TiSnO3 (space group R-3) was studied in HSE06, where its calculated band gap equals 2.51 eV. In experiments on it, the band gap is 1.82 eV (powder, diffuse reflectance).
In3AlSeS5 (space group P31) was studied in HSE06, where its calculated band gap equals 2.80 eV.
Mo2N (space group P63/mmc) was studied in HSE06, where its calculated band gap equals 0.00 eV. In experiments on Mo2N (phase not stated), the band gap is 0 eV (a metal, no gap).
Within HSE06, Ge4SiS6 (space group Cc) is found to have a calculated band gap of 2.18 eV.
Within r²SCAN, LiNiGe (space group P63/mmc) is found to have a calculated band gap of 0.00 eV.
Ba16TiOsW6O40 (space group Cm) was studied in HSE06, where its calculated band gap equals 1.88 eV.
Within HSE06, beta′-As2Te3 (space group P21/m) is found to have a calculated band gap of 0.69 eV. As measured, As2Te3 (C2/m) has a band gap of 1.0 eV (298 K).
Within HSE06, NaTl2NbO4 (space group Pmn21) is found to have a calculated band gap of 3.58 eV.
Within HSE06, Ce2Ho3Pa3O16 (space group P-4m2) (remark: 4f levels left out) is found to have a calculated band gap of 3.63 eV.
Al4Ge3O12 (space group C2/m) was studied in HSE06, where its calculated band gap equals 4.89 eV.
ordered Hg0.5Zn0.5BeTe2 (space group I-4) was studied in HSE06, where its calculated band gap equals 2.15 eV.
Within HSE06, LiSr2Si3 (space group Fddd) is found to have a calculated band gap of 0.00 eV.
Bi2S3 (space group P63mc) was studied in r²SCAN+rVV10, where its calculated band gap equals 1.02 eV. In experiments on Bi2S3 (Pnma), the band gap is 1.3 eV (298 K).
K3Ta4N8 (space group P-4) was studied in r²SCAN, where its calculated band gap equals 0.00 eV.
Hf32CuC28S8 (space group R3m) was studied in PBEsol, where its calculated band gap equals 0.00 eV.
K2Hf3Pd9As3P4 (space group P21/m) was studied in r²SCAN+rVV10, where its calculated band gap equals 0.00 eV.